At the DFT (LDA) level, Pt at the Si position (site 1 of 2) in alpha-Si3N4 (substitution level 1/12) (remark: doubtful) shows a calculated max. energy gap near EF of 1.174 eV. Measurements on undoped Si3N4 (P31c) find an optical gap of 5.6 eV (powder, diffuse reflectance edge).
At the r2SCAN+D3(BJ)-ATM level, In5Ga2As7 (P1) shows a calculated max. energy gap near EF of 0.268 eV and a calculated E_LUMO − E_HOMO of 0.268 eV.
At the DFT-HSE06 level, Si at the O position in delafossite YCuO2 (R-3m, #166) (6.25% Si substitution) shows a calculated max. energy gap near EF of 1.050 eV, a calculated E_LUMO − E_HOMO of 1.050 eV, a net spin magnetic moment per cell of 2 Bohr magnetons and a max. atomic spin moment ms of 0.372 Bohr magnetons. In the lab, undoped YCuO2 (phase not stated) shows an optical gap of 3.5 eV.
At the AM05 level, KLaTi2O6 (P4/mmm, #123) shows a calculated max. energy gap near EF of 1.832 eV and a calculated E_LUMO − E_HOMO of 1.832 eV.
At the DFT-r2SCAN level, Ba at the Rb position in RbLaMo2O8 (P4/nnc, #126) (substitution level 1/4) shows a calculated max. energy gap near EF of 3.978 eV and a calculated E_LUMO − E_HOMO of 0.000 eV.
According to r2SCAN+rVV10, RaS2 (C2/c, #15) has a calculated max. energy gap near EF of 2.066 eV and a calculated E_LUMO − E_HOMO of 2.066 eV.
At the r2SCAN+SOC level, Ru at the Mg position (site 1 of 2) in Mg2SiO4 (P-3m1, #164) (substitution level 1/8) (remark: doubtful) shows a calculated max. energy gap near EF of 2.796 eV. In experiments on undoped Mg2SiO4 (forsterite, olivine, Pnma), the band gap is 8.8 eV (approximate).
At the DFT-HSE06 level, Ni at the Ta position in wolframite InTaO4 (substitution level 1/4) shows a calculated max. energy gap near EF of 2.036 eV, a calculated E_LUMO − E_HOMO of 0.630 eV, a net spin magnetic moment per cell of 1 Bohr magnetons and a max. atomic spin moment ms of 0.439 Bohr magnetons.
According to DFT-PBEsol, a neutral O vacancy (2-fold site) in KLiSO4 (P63) (42-atom cell) has a calculated max. energy gap near EF of 4.494 eV and a calculated E_LUMO − E_HOMO of 4.494 eV.
At the DFT-HSE06 level, InAl3P4 (R3m, #160) shows a calculated max. energy gap near EF of 1.849 eV and a calculated E_LUMO − E_HOMO of 1.849 eV.
At the TPSSh level, vanadium at the Ge position (6-fold site) in CaGe2O5 (Pbam, #55) (substitution level 1/8) (remark: doubtful) shows a calculated max. energy gap near EF of 2.417 eV.
At the DFT-r2SCAN level, vanadium at the Ti position in LN-type ZnTiO3 (substitution level 1/8) (remark: doubtful: the run may have ended in a false, metastable or unconverged electronic or spin state) shows a calculated max. energy gap near EF of 1.915 eV and a calculated E_LUMO − E_HOMO of 0.000 eV. In experiments on undoped ZnTiO3 (R-3), the band gap is 3.06 eV.